{"formula": "CeCo3P2", "sg": "Pmm2", "xc": "DFT (r2SCAN)", "volume [Å³ per atom]": 13.8}
{"formula": "L10 MnIr", "sg": "P4/mmm", "expt.": "volume 13.53 Å³/atom (diffraction)", "xc": "DFT (PBE)", "volume [Å³ per atom]": 13.4}
{"formula": "MgScS2", "sg": "I41/amd", "case": "no spin", "xc": "DFT (r2SCAN)", "volume [Å³ per atom]": 17.7}
{"formula": "beryllium fluoride", "sg": "I-43m", "expt.": "volume 17.24 Å³/atom (diffraction)", "xc": "DFT (PBE)", "volume [Å³ per atom]": 17.0}
{"formula": "KPt4Ge2", "sg": "Cmmm", "xc": "DFT (r2SCAN)", "volume [Å³ per atom]": 18.3}
{"formula": "Hg2MnTe3", "sg": "P3m1", "xc": "r2SCAN+rVV10", "volume [Å³ per atom]": 33.4}
{"formula": "Eu2AuAs", "sg": "R-3m", "xc": "DFT (PBE)", "volume [Å³ per atom]": 29.7}
{"formula": "chalcopyrite CuGaS2", "sg": "I-42d", "expt.": "volume 18.75 Å³/atom (diffraction)", "xc": "DFT (PBE)", "volume [Å³ per atom]": 19.2}
{"formula": "NbFe2Al7", "sg": "Amm2", "xc": "DFT (PBEsol)", "volume [Å³ per atom]": 14.0}
{"formula": "La2CdSe4", "sg": "I-42d", "xc": "HSE06+D3", "volume [Å³ per atom]": 24.7}
{"formula": "EuAuIn4", "sg": "Cmcm", "expt.": "volume 24.70 Å³/atom (296 K, diffraction)", "xc": "DFT (r2SCAN)", "volume [Å³ per atom]": 24.9}
{"formula": "CsBa2ZrS4F", "sg": "I4/mcm", "xc": "DFT (r2SCAN)", "volume [Å³ per atom]": 29.6}